Simulation summary

r2SCAN+U gives CoMn2ReO6 (P1) a volumetric mass density of 6.79 g/cm³.
HSEsol gives CdRb₂S₄Si (I-42m) a formation energy of -1.08 eV per atom.
r2SCAN predicts that TaAs (tantalum arsenide) (I4₁md) has a formation energy of -0.64 eV per atom.
HSE06 predicts that Na3ScCl6 (P21/c) has a computed energy band gap of 5.63 eV.
r2SCAN+rVV10 gives CdI₆Sr₂ (P-31m) a volumetric mass density of 4.56 g/cm³, an energy relative to competing phases of 31 meV/atom and a cohesive energy of 3.05 eV per atom.
PBEsol+DMFT at 600 K with a fixed double counting predicts that CLiNi₃ (Pm-3m) (double counting: fixed, kelvin: 600) has a magnetic-ion contribution to the states at the poorer edge of the DMFT gap (0 if there is no gap or a wide band sets it) of 0.0 %.
r2SCAN gives Ni₃S₂Th₂ (P2₁/c) a volumetric mass density of 8.91 g/cm³, an energy relative to competing phases of 127 meV/atom, a cohesive energy of 5.67 eV per atom and a total DOS at the Fermi energy of 0.49 per eV per atom.
r2SCAN gives MoCrC (Pna21) a rigidity modulus of 127 GPa and an E-modulus of 321 GPa.
PBE predicts that BrNdTe (P4/nmm) has a formation energy of -1.58 eV per atom.
HSE06 predicts that ordered Cs₀.₅K₀.₅Cu₂P (R3m) has a computed E_g (direct) of 2.38 eV, a volumetric mass density of 3.66 g/cm³ and an energy relative to competing phases of 14 meV/atom.
PBE predicts that C₅SiTi₄ (I4/m) has an average volume per atom of 9.9 Å3/atom.
PBE gives ReO₃ (rhenium trioxide) (P6₃22) an incompressibility of 173 GPa. Experimentally, ReO3 (phase not stated) has a bulk modulus of 192 GPa (low-pressure form, below 0.4 GPa).
G₀W₀@r2SCAN (with r2SCAN's spin-orbit coupling added) predicts that AgN₂O₄Tl (C2/m) has a computed direct QP gap (G₀W₀+SOC) of 3.23 eV and a computed ΔE_g (direct minus fundamental, SOC-corrected G0W0) of 0.20 eV.
r2SCAN+rVV10 predicts that FeLiS₃Sc (R3c) has a net magnetization of 0.00 μB/atom.
PBEsol predicts that AsV₂ (P4/nmm) has a formation energy of -0.48 eV per atom.
r2SCAN predicts that Pd₂SnY₆ (Immm) has a formation energy of -0.63 eV per atom.
r2SCAN predicts that BaCa₄Li₁₂ (P-6m2) has an average volume per atom of 29.7 Å3/atom.
r2SCAN gives Y2Rh3Si5 (C2/c) an average volume per atom of 16.3 Å3/atom.
HSE06 predicts that HgSe (mercury selenide) (R-3c) has a computed E_g (direct) of 2.38 eV. Experimentally, HgSe (F-43m) has a band gap of 0.0 eV (zero-gap material).
r2SCAN predicts that BeFLiO₄S (Cc) has an average volume per atom of 11.8 Å3/atom.
PBE predicts that monoclinic fergusonite lutetium niobate has a computed energy band gap of 3.66 eV.
HSE06 gives K₂S₂Zn (Ibam) a computed energy band gap of 3.81 eV. As measured, it has an optical gap of 3.9 eV (powder, diffuse reflectance).
the learned potential PET-MAD, at its own relaxed structure and not DFT's gives HgO₈Ta₂Th (P2) an equilibrium volume predicted by a machine-learned interatomic potential of 13.21 Å3/atom, an E_f (MLIP energies, MLIP-relaxed geometries) of -2.914 eV per atom and a formation energy with respect to competing phases, with relaxations and energies from the same ML interatomic potential of 30 meV/atom.
r2SCANh gives NaN₃ (sodium azide) (R-3m) an average volume per atom of 14.3 Å3/atom.
HSE06 gives BrNZn₂ (I-42d) a computed energy band gap of 2.99 eV. Experiment gives BrNZn2 (Pna21) a band gap of 3.28 eV.
r2SCAN+U gives CoI₂ (cobalt(II) iodide) (C2) an average volume per atom of 68.1 Å3/atom.
r2SCAN predicts that HfIrPt2 (R-3m) has a formation energy of -1.00 eV per atom.
PBE gives Ba₂YNbO₆ (BYNO) (Fm-3m) a formation energy of -3.10 eV per atom.
HSE06 predicts that AcOBr (P4/nmm) has a computed E_g (direct) of 5.50 eV, a volumetric mass density of 7.63 g/cm³ and an energy relative to competing phases of -165 meV/atom. Experiment gives AcOBr (P4/nmm) a density of 7.89 g/cm³ (tetragonal).
r2SCAN+rVV10 predicts that Cl₃IrS (Cm) has a net magnetization of 0.00 μB/atom.
r2SCAN predicts that GaTi₄ (I4/m) (remark: the magnetic order is undecided) has a highest magnetic moment on any atom of 0.53 Bohr magnetons, a saturation magnetisation μ_0M_s of 0.00 T, a modulus of the electron spin polarization P(E_F) of 0.0 % and an energy gain of the FM state over the most stable alternative spin configuration of -1 meV per magnetic atom.
r2SCAN+rVV10 predicts that AsMnSbSr (Imm2) has a volumetric mass density of 5.56 g/cm³, a cohesive energy of 3.70 eV per atom and a total DOS at the Fermi energy of 0.029 per eV per atom.